Simulation summary

According to EAM (force field), AuAg in R3̄m has a volume of 16.8 Å³/atom.

According to HSE06@PBE, the (11-20) surface of CdZnTe2 in P3m1 (4.4 Å film) has an ionization energy of 6.11 eV.

According to rSCAN, a neutral Ta vacancy (site 2 of 3) in Ta4As3P in C2 (32-atom cell, from the pure elements) (remark: doubtful: it includes the strain energy of another functional's geometry) has a defect formation energy of 3.40 eV.

According to MACE-MPA-0 (machine-learned potential), a neutral missing S atom (VS) (next to 3 Nb) in NbWS₂Se₂ in P3m1 (24-atom cell, μi = μi(pure element)) (remark: doubtful: it includes the strain energy of another functional's geometry) has a defect formation energy of 2.47 eV.

According to MACE-MPA-0+D3(BJ) (machine-learned potential), TaCl₄ in C2/m has a volume of 24.6 Å³/atom. When it is measured, the volume is 24.57 Å³/atom (diffraction).

According to DFT-LDA, InGaSb₂ in Cm has a lattice constant a of 14.65 Å, a lattice constant b of 4.422 Å, a lattice constant c of 12.55 Å and a β of the conventional cell of 115.2 °.

At the HSEsol level, Hg replacing In (HgIn) in a sheet of InTe (1 of 18 replaced) (remark: doubtful) shows a net spin moment of the cell of 1 μB.

At the PW91 level, the (11-20) surface of WC-type NbN in P-6m2 (5.9 Å film) (remark: doubtful: it includes the strain energy of another functional's geometry) shows a surface energy of 2.99 J/m2.

At the SevenNet-0 (machine-learned potential) level, a neutral missing Bi atom (VBi) in BiCuSeO in P4/nmm (32-atom cell, μi = μi(pure element)) shows a defect formation energy of 0.74 eV.

According to DFT-LDA, a GeSi₂(112̄0) slab in P3m1 (3.9-Å-thick slab passivated with hydrogen) has a theoretical band gap of 2.16 eV.

According to GGA-PBE, Se replacing N (SeN) (site 2 of 4) in GeSi₂N₄ in Cc (1 of 16 replaced) (remark: doubtful) has a substitution energy of 4.97 eV.

According to DFT-LDA, a neutral interstitial C atom (Cᵢ) in BaAl₂ in Fd3̄m (simulation box of 24 atoms) has a density of states within about 0.4 eV of the Fermi level of 0.451 states/eV per atom.

At the GGA-PBE level, Sb replacing Ge (SbGe) (site 3 of 4) in Si₂CGe in Cm (1 of 8 replaced) shows a lattice constant a of 13.37 Å, a lattice constant b of 3.489 Å, a lattice constant c of 12.09 Å, a mean distance from the doped site to its 4 nearest neighbours of 2.519 Å and a change in volume per atom of 1.714 %.

According to DFT-LDA, a sheet of GeSb2SeTe3 in R3m (1 layer) (remark: doubtful) has an electron affinity of 4.98 eV.

According to PBE+D3(BJ), a (100) film of InSb (thickness ≈ 14 Å) has a work function of 4.31 eV.

According to r2SCAN+SOC, As replacing Si (AsSi) (next to 4 Co) in Co₂NiSi₆ in P3̄m1 (1 of 24 replaced) has a density of states within about 0.4 eV of the Fermi level of 0.213 states/eV per atom.

At the r²SCAN level, a ThCr2Si2-type BaRh₂As₂(101) slab in I4/mmm (thickness t = 11.5 Å) shows a surface energy of 0.83 J/m2.

At the HSE06@PBE level, m-ZrO₂ shows a theoretical smallest direct gap of 5.641 eV. Measurements on it find a smallest direct gap of 5.3 eV (monoclinic, electron energy loss spectroscopy).

According to GGA-PBEsol, HfAl₂Ru₃ in P3̄m1 has a bulk modulus of 217 GPa.

At the r²SCAN level, a neutral Nb antisite on the Zr site (NbZr) in ZrTiNbN₃ in Imm2 (simulation box of 30 atoms) shows a density of states within about 0.4 eV of the Fermi level of 0.377 states/eV per atom.

At the GGA-PBEsol level, a MgIr₂Si(110) slab in Fm3̄m (thickness t = 6.3 Å) shows a surface energy of 1.62 J/m2.

At the PET-MAD-S 1.6 (machine-learned potential) level, Al replacing Zn (AlZn) in ZnGePAs in R3m (1 of 7 replaced) shows a substitution energy of -0.59 eV.

According to GGA-PBE, a sheet of HfSn₃Se₂S₆ has a mean in-plane Young's modulus of the sheet of 59.32 N/m.

At the GGA-PBEsol level, Ta replacing Zr (TaZr) in HfZrO₄ in Pmmn (1 of 8 replaced) shows a lattice constant a of 3.573 Å, a lattice constant b of 3.574 Å, a lattice constant c of 10.32 Å, a mean distance from the doped site to its 4 nearest neighbours of 2.007 Å and a change in volume per atom of -0.330 %.

According to r²SCAN, the (100) surface of MgSc2Ga2 in P4/mbm (10.9 Å film) (remark: doubtful: it includes the strain energy of another functional's geometry) has a surface energy of 1.57 J/m2.

According to GGA-PBEsol, Sr₂LaRuO₆ in R3̄ has a largest spin moment on one atom of 1.969 μB.

According to PBE+D3(BJ), a sheet of VSnS₄ in C2/m (2 ML) (remark: doubtful: the cells may differ in a second way, such as a distortion that only some of them made, so their differences needn't come from the stated change) has a net moment of 0.13 μB/atom.

According to GGA-PBE, a (001) film of MnTe₂ (t ≈ 8 Å, outermost Mn atoms replaced with Sn) has a net moment of 0.32 μB/atom.

According to GGA-PBEsol, Si5Ge3 in P-43m has a bulk modulus of 85 GPa.

According to r²SCAN, TiNbGeSi₃ in C2 has a lattice constant a of 4.846 Å, a lattice constant b of 8.408 Å, a lattice constant c of 4.962 Å, a density of 5.601 g/cm³, a mean distance to the nearest neighbour of 2.562 Å and a β of the conventional cell of 119.2 °.

At the LAK level, Si2GeSn in R3m shows a theoretical widest gap near the Fermi level of 0.385 eV and a theoretical gap between filled and empty levels of 0.385 eV.

At the GGA-PBE level, ZrTiO₄ in I4₁/a (remark: doubtful: it includes the strain energy of another functional's geometry) shows an energy of formation of -3.22 eV/atom. Experimentally, ZrTiO4 (alloy, Pbcn) has a formation enthalpy of -2024 kJ/mol (298.15 K, oxide-melt solution calorimetry).